When FeTaO4 (P21/c) (+1.2% uniaxial strain along [100]) is calculated with PET-OMat-S (machine-learned potential), the strain energy is 0.712 meV per atom and the σ_uniaxial (tensile > 0) is 1.924 GPa.

When SiGe (Imm2) (+1% biaxial strain in the (010) plane) is calculated with HSE06 hybrid DFT, the calculated E_gap is 1.1 eV. In experiments on Si0.5Ge0.5 (alloy, amorphous), the optical gap is 1.43 eV (film, hydrogenated a-Si,Ge:H, about 50 at.% Ge, magnetron sputtered, Tauc plot).

When alpha-Hf is calculated with DFT (PBEsol), the lowest q = 0 optical phonon frequency ν_opt (minus sign if imaginary) is 77.98 cm⁻¹.

We ran HSE06 hybrid DFT on WRuO₅ (No. 129) and found that its maximum local spin moment is 0.332 Bohr magnetons.

When IrRh4Al5 (P4/m) is calculated with PET-OMat-S (machine-learned potential), the average volume per atom is 14 A^3/atom.

When SnCuLu (No. 186) (under biaxial strain of -1.6% in the (101̄0) plane) is calculated with vdW-DF-C09, the average volume per atom is 19 A^3/atom.

We ran DFT-LDA on Pt5InSi (P4/mmm) and found that its a is 3.929 angstrom, its cell parameter along the c axis is 7.019 angstrom, its calculated density is 17.14 g/cm³ and its mean NN distance is 2.532 angstrom.

We ran HSE06@PBE on ordered Mg₀.₅Zn₀.₅O (No. 160) (4 GPa) and found that its calculated minimum direct band gap is 3.557 eV. In the lab, Mg0.5Zn0.5O (alloy, P63mc) shows a band gap of 4.5 eV (film).

We ran r²SCAN+rVV10 on W₂TaN₃ (No. 187) and found that its mean density of states in a window of roughly ±0.2 eV centred on EF is 0.401 states/eV per atom.

When Y3Ti3Al2C2 (P4mm) is calculated with AM05, the mean density of states in a window of roughly ±0.2 eV centred on EF is 0.700 states/eV per atom.

When AgP₂SbSe₆ (No. 5) is calculated with r²SCAN+D3(BJ), the a is 6.565 angstrom, the lattice parameter b is 11.50 angstrom, the cell parameter along the c axis is 7.114 angstrom, the calculated density is 4.958 g/cm³, the mean NN distance is 2.318 angstrom and the lattice angle β of the conventional cell is 107.4 deg.

When smithsonite (ZnCO3) (R-3c) (-1.5% biaxial strain in the (10-10) plane) is calculated with mBJ, the CBM effective mass is 0.89 m_e.

We ran r2SCAN meta-GGA on MgBaTe₂O₇ (No. 40) (+3% uniaxial strain parallel to [100]) and found that its longest O–X distance (X = first-shell neighbor) is 2.071 angstrom and its average transverse strain is -0.985 %.

When VOCl (Pmmn) (-2.4% biaxial strain in the (001) plane) is calculated with LDA (VWN), the calculated E_gap is 0.0 eV. In the lab, unstrained VOCl (Pmmn) shows a band gap of 2.0 eV.

We ran AM05 on AlTh (No. 63) (+1.2% uniaxial strain parallel to [100]) and found that its average volume per atom is 26 A^3/atom.

When In3AlP4 (P3m1) is calculated with DFT (PBEsol), the VRH shear modulus G is 34.06 GPa, the VRH Young's modulus is 88.07 GPa, the elastic constant C11 is 119.4 GPa, the elastic constant C12 is 51.03 GPa and the elastic constant C13 is 38.85 GPa.

We ran DFT (PBEsol) on CoNi4Si10 (I4/mmm) (-0.5% biaxial strain in the (001) plane) and found that its mean density of states in a window of roughly ±0.4 eV centred on EF is 0.233 states/eV per atom, its strain energy is 0.389 meV per atom and its average in-plane stress (tensile positive) is -0.791 GPa.

We ran MACE-MPA-0 (machine-learned potential) on PbZrSrBaO₆ (No. 216) and found that its formation energy from the elements is -2.6 eV per atom.

We ran DFT (PBE) on Si2VMo2N5 (R3m) and found that its mean density of states in a window of roughly ±0.2 eV centred on EF is 0.438 states/eV per atom.

When cubic TaN is calculated with DFT (PBEsol), the average volume per atom is 10 A^3/atom. Experimentally, TaN (P6/mmm) has a volume of 11.28 Å³/atom (diffraction).

When NiFeMn (No. 107) (+2.25% uniaxial strain parallel to [001]) is calculated with DFT (PBE) (remark: not the ground state), the total magnetic moment per atom is 1.3 μ_B/atom.

When Ti₂CaSrO₆ (No. 121) (under biaxial strain of -1.2% in the (001) plane) is calculated with r²SCAN+D3(BJ)-ATM, the average volume per atom is 11 A^3/atom.

We ran DFT-LDA on SnGeSeTe (No. 160) (+3% uniaxial strain parallel to [0001]) and found that its average volume per atom is 26 A^3/atom.

When Pb₆SSe₂Te₃ (No. 12) (+3.6% (001) biaxial strain, out-of-plane dimension fixed) is calculated with PET-OMAD-S (machine-learned potential), the strain energy is 21.74 meV per atom and the average in-plane stress (tensile positive) is 3.006 GPa.